{"formula": "rhombohedral RuCo2NiSi8", "sg": "No. 160", "case": "-3% uniaxial strain along [1-100]", "xc": "MACE-MPA-0 (machine-learned potential)", "cell volume per atom [Å^3/atom]": 13.5}
{"formula": "monoclinic Al4Te2SeS", "sg": "No. 6", "xc": "PBE+D3(BJ)", "cell volume per atom [Å^3/atom]": 26.7}
{"formula": "tetragonal zinc tin antimonide", "sg": "No. 122", "case": "at 2 GPa", "xc": "DFT-r2SCAN", "cell volume per atom [Å^3/atom]": 30.4}
{"formula": "trigonal BiSbCl3I3", "sg": "No. 143", "xc": "MACE-MPA-0+D3(BJ) (machine-learned potential)", "cell volume per atom [Å^3/atom]": 37.5}
{"formula": "trigonal NdAuPb", "sg": "No. 164", "xc": "DFT-PBEsol", "cell volume per atom [Å^3/atom]": 26.8}
{"formula": "rhombohedral MnNiS2", "sg": "No. 166", "xc": "MACE-MPA-0 (machine-learned potential)", "cell volume per atom [Å^3/atom]": 14.9}
{"formula": "MnP-type chromium phosphide", "sg": "No. 62", "xc": "SevenNet-0 (machine-learned potential)", "cell volume per atom [Å^3/atom]": 12.2, "measured": "volume 12.47 Å³/atom (diffraction)"}
{"formula": "tetragonal CaMnSe2", "sg": "No. 141", "xc": "DFT (LDA)", "cell volume per atom [Å^3/atom]": 21.4}
{"formula": "monoclinic YSc2InN4", "sg": "No. 10", "case": "-0.5% uniaxial strain along [001]", "xc": "DFT-r2SCAN", "cell volume per atom [Å^3/atom]": 12.5}
{"formula": "cubic TlAlO2", "sg": "No. 227", "xc": "PET-MAD-S 1.6 (machine-learned potential)", "cell volume per atom [Å^3/atom]": 16.0, "measured": "TlAlO2 (R-3m): volume 14.90 Å³/atom (diffraction)"}
{"formula": "cubic Ba3GeS4", "sg": "No. 221", "xc": "DFT-PBE", "cell volume per atom [Å^3/atom]": 30.6}
{"formula": "monoclinic sulfur", "sg": "No. 12", "xc": "DFT-PBE", "cell volume per atom [Å^3/atom]": 20.3, "measured": "S (Fddd): volume 26.15 Å³/atom (293 K, diffraction)"}